Calculated properties

formula & symmetry & case & experiment & theory & result \\
\hline
Cd1 Pb4 S2 Te3 & Cm & external pressure of 4 GPa & - & PBEsol & V/N 26.8 Å³ per atom \\
NaLuTe2 & R-3m & - & - & HSE06 & formation energy per atom -1.48 eV atom⁻¹ \\
body-centered cubic ruthenium & - & - & Ru (P63/mmc): volume = 13.55 Å³/atom (diffraction) & HSE06 & V/N 13.7 Å³ per atom \\
Be1 Cd1 Hg4 Te8 Zn2 & Cm & - & - & r2SCAN0 & calculated minimum direct band gap 1.546 eV \\
Ti4FeNi3 intermetallic & P4/mmm & - & - & SevenNet-0 (machine-learned potential) & elastic constant C44 31.52 GPa; isotropic Poisson ratio (VRH) 0.426; longitudinal acoustic velocity (polycrystalline average) 5.794 km s⁻¹; transverse acoustic velocity vT in polycrystalline form 2.081 km s⁻¹; Debye temperature (elastic) 296.1 K \\
TlVF8 & Amm2 & on the lattice of TlNbF8 & - & GW (G₀W₀@r2SCAN) & calculated minimum direct band gap 4.971 eV; 50th-percentile optical transition energy 9.210 eV \\
ZrMoCN & R3m & - & - & PBEsol & formation energy per atom -0.85 eV atom⁻¹ \\
WNi & Pmma & - & - & optB88-vdW & electronic density of states near the Fermi level (within about 0.2 eV) 0.780 states/eV per atom; mean Fermi velocity ⟨vF⟩ 3.835 10⁵ m/s \\
C7 Ge1 Pb2 Si6 & R3m & lattice parameters set to Sn2Si6C7Ge values & - & r2SCAN & calculated VBM–CBM gap 0.00 eV \\
indium nitride (InN) & P42/mnm & (001) plane strained biaxially by -1.5%, remaining dimensions unchanged & unstrained InN (P63mc): band gap = 0.67 eV (direct) & HSE06 & calculated minimum direct band gap 0.961 eV; strain energy 6.728 meV/atom; mean in-plane normal stress in the tension-positive convention -4.335 GPa \\
Fe6Mn5Ni intermetallic & Immm & - & - & MACE-MPA-0 (machine-learned potential) & bulk modulus B0 119 GPa \\
TaNbTe (tantalum niobium telluride) & P4mm & - & - & N12-SX & electronic density of states near the Fermi level (within about 0.2 eV) 0.608 states/eV per atom \\